DFT results

1. cotunnite HfO2 (Pnma), -1.2% biaxial strain in the (001) plane: PET-MAD-S 1.6 (machine-learned potential) cell volume per atom 9.8 Å³/atom [measured: unstrained HfO2 (P21/c): volume = 11.53 Å³/atom (diffraction)]
2. 2H-YCuO2 (P63/mmc): AM05 theoretical energy band gap 2.69 eV [measured: YCuO2 (phase not stated): optical gap = 3.5 eV]
3. RbAlC2O6 (R-3): DFT-r2SCAN cell volume per atom 12.2 Å³/atom
4. Ag2SbOF5 (Imm2, no. 44): DFT-r2SCAN theoretical energy band gap 1.75 eV